Simulation summary

At the HSE06 level, GdOBr (space group P4/nmm) (-2% biaxial strain in the (001) plane) shows a theoretical E_g of 5.58 eV.
According to HSE06@PBE, MgS2 (space group R-3m) has a theoretical E_g of 2.08 eV.
At the r2SCAN level, Cr2FeRuN (space group P4/mmm) (at 4.5 GPa) shows a theoretical E_g of 0.00 eV.
According to PBE, NbS4V (space group P-6m2) has a theoretical E_g of 0.00 eV.
At the GW (G₀W₀@PBE) level, wurtzite AlP (space group P6_3mc) shows a theoretical E_g of 2.79 eV. In the lab, AlP (zincblende, F-43m) shows a band gap of 2.49 eV (0 K, indirect).
According to r2SCAN, rutile O2Sn (space group P4_2/mnm) (remark: doubtful: two programs disagree under PBEsol) has a theoretical E_g of 1.73 eV. In experiments on O2Sn (P42/mnm), the band gap is 3.5 eV (n-type electrode).
At the PBEsol level, sillimanite (Al2O5Si) (under biaxial strain of -1.5% in the (100) plane) shows a theoretical E_g of 5.12 eV. When unstrained Al2O5Si (Pnma) is measured, the band gap is 9.1 eV (single crystal, XPS valence edge plus core-level electron energy loss onset).
According to PBE0@PBE, HfLi2MoO6 (space group C2) ((010)-plane biaxial strain: -2.4%, cell clamped out of plane) has a theoretical E_g of 5.10 eV.
According to revPBE+D3(BJ), Ga (space group I-43d) (+0.5% biaxial strain in the (111) plane) has a theoretical E_g of 0.00 eV. Experimentally, unstrained Ga (Cmce) has a band gap of 0 eV (a metal, no gap).
At the HSE06 level, hexagonal antiperovskite Ba3LiN shows a theoretical E_g of 0.00 eV.
At the LAK level, HfO9Pb3Ti2 (space group P4mm) shows a theoretical E_g of 2.33 eV.
According to r2SCAN, BBa3O3P (space group P6_3/mmc) (under biaxial strain of +2% in the (0001) plane) has a theoretical E_g of 1.68 eV.